First-principles data

Ni2ZnSb (Fm-3m) / PBEsol / lowest optical phonon at the zone centre (negative if imaginary) 120.9 cm⁻¹
Al3P2As (C222) / rSCAN (remark: doubtful: it includes the strain energy of another functional's geometry) / formation energy -0.73 eV/atom
LaIrSiC (P4/nmm) / PBEsol (remark: without LO-TO splitting) / highest zone-center phonon 823 cm-1
InAl2N3 (P-3m1), +1.6% uniaxial strain along [11-20] / HSE06 / theoretical smallest direct gap 4.078 eV
In2Al2PN3 (P3m1) / PET-OMAD-S (machine-learned potential) / formation energy -0.36 eV/atom
CoSnCl2F4 (P-1) / r2SCAN (remark: doubtful: it relaxed to a cell whose proportions differ from the given one's by over 8%) / bulk modulus 31 GPa
Ru2Ni4AlGe5 (I4/mmm) / PBEsol (remark: doubtful: the cell and its end members may not have kept one structure) / energy of mixing from RuNi2Al3 and RuNi2Ge3 in the P4/mmm structure -5.770 meV/atom
ordered SnGe1.5Si0.5N4 (R3m), +1.5% uniaxial strain along [0001] / PET-OMat-S (machine-learned potential) / energy relative to the unstrained cell 2.751 meV/atom / uniaxial stress, positive in tension 5.166 GPa
Cd4ZnSe5 (R-3m) / LDA / volume 21.1 Å³/atom
Ga3Al2BN6 (P3m1) / HSE06 (remark: without LO-TO splitting) / highest zone-center phonon 1158 cm-1
IrPd3 (Pm-3m) / r2SCAN / density of states within about 0.2 eV of the Fermi level 1.372 states/eV per atom / mean Fermi velocity 3.672 10⁵ m/s / Drude plasma energy (mean over directions) 7.853 eV / resistivity times mean free path, ρλ (mean over directions) 4.671 10⁻¹⁶ Ω m²
CdMg2O3 (P3m1) / TM / volume 13.3 Å³/atom
ordered Ta0.5Nb0.5As0.5P1.5 (Cm) / MACE-MPA-0 (machine-learned potential) / lowest optical phonon at the zone centre (negative if imaginary) 117.8 cm⁻¹
Mg3NSb (Pm-3m), at 5 GPa / r2SCAN / volume 15.5 Å³/atom
TlIn3P2Bi2 (C2) / PBEsol / formation energy 0.03 eV/atom
YGa2Cu3O6 (C2/m) / r2SCAN / formation energy -1.85 eV/atom
GaBP2 (P3m1), +1% uniaxial strain along [1-100] / r2SCAN / volume 15.9 Å³/atom
MgGa2SiN4 (Pmm2) / HISS / theoretical smallest direct gap 3.900 eV
Nb3Mo5 (P4mm) / PET-MAD-S 1.6 (machine-learned potential) / lowest optical phonon at the zone centre (negative if imaginary) 60.60 cm⁻¹
Y2In2GaN5 (R-3m) / GW (G0W0@HSE06) / theoretical band gap 2.25 eV
ScNiAs (F-43m), -1.5% biaxial strain in the (001) plane / LDA / energy relative to the unstrained cell 6.133 meV/atom / mean in-plane stress, positive in tension -4.199 GPa
ordered Ac2NOBr0.5Cl0.5 (C222) / PBEsol / highest zone-centre vibration of the computed cell 570.8 cm⁻¹
Lu6TeO12 (R-3) / SevenNet-l3i5 (machine-learned potential) (remark: without LO-TO splitting) / highest zone-center phonon 690 cm-1
CdO (R3m), +2% uniaxial strain along [0001] / PBEsol / volume 16.2 Å³/atom [observed: unstrained CdO (Fm-3m): volume 12.95 Å³/atom (diffraction)]